Computed values

At the HSE06 level, CsSrSb [P4/nmm, no. 129] shows a computed minimum direct band gap of 1.99 eV.

According to HSE06, monoclinic Tb2O3 (remark: 4f levels left out) has a computed minimum direct band gap of 5.74 eV. Measurements on Tb2O3 (Ia-3) find a band gap of 3.8 eV (optical edge).

According to HSE06+D3, PdPtI4 [R-3, no. 148] has a computed minimum direct band gap of 1.41 eV, a computed SOC-corrected band gap of 1.21 eV, a calculated density of 7.25 g cm⁻³ and a signed distance to the hull of all other phases (positive above) of 80 meV per atom.

According to HSE06, BaWO4 [Cmc21, no. 36] has a computed minimum direct band gap of 3.80 eV.

According to PBE0, K2C3O4F6 [C2/m, no. 12] has a computed minimum direct band gap of 8.02 eV, a calculated density of 1.84 g cm⁻³ and a signed distance to the hull of all other phases (positive above) of 11 meV per atom.

According to HSE06, Li3Mg5SnBi3 [R3m] has a computed minimum direct band gap of 0.94 eV, a calculated density of 4.75 g cm⁻³ and a signed distance to the hull of all other phases (positive above) of 4 meV per atom.

At the HSE06 level, K2LiVS4 [Fddd, no. 70] shows a computed minimum direct band gap of 2.55 eV.

At the HSE06 level, HgSe [C2/c, no. 15] shows a computed minimum direct band gap of 1.90 eV. Experiment gives HgSe (F-43m) a band gap of 0.0 eV (zero-gap material).

At the r2SCAN+rVV10 level, ordered MnSe0.5S0.5 [Pmmn, no. 59] shows a computed minimum direct band gap of 0.99 eV.

At the HSE06 level, BaB2O3F2 [P31m] shows a computed minimum direct band gap of 9.01 eV.

According to HSE06, RbAg(NO3)2 [C2] has a computed minimum direct band gap of 4.11 eV.

According to HSE06, LiAlO2 [I-42d, no. 122] has a computed minimum direct band gap of 7.15 eV.

At the HSE06 level, Tb2(O2)3 [R-3c, no. 167] (remark: 4f levels left out) shows a computed minimum direct band gap of 5.81 eV.

At the PBE level, LuHfTaO6 [Pc, no. 7] shows a computed minimum direct band gap of 3.96 eV.

According to HSE06, PdCl2 [Cm] has a computed minimum direct band gap of 1.37 eV.

According to HSE06, PdIn4Br4 [P-43m, no. 215] has a computed minimum direct band gap of 1.40 eV.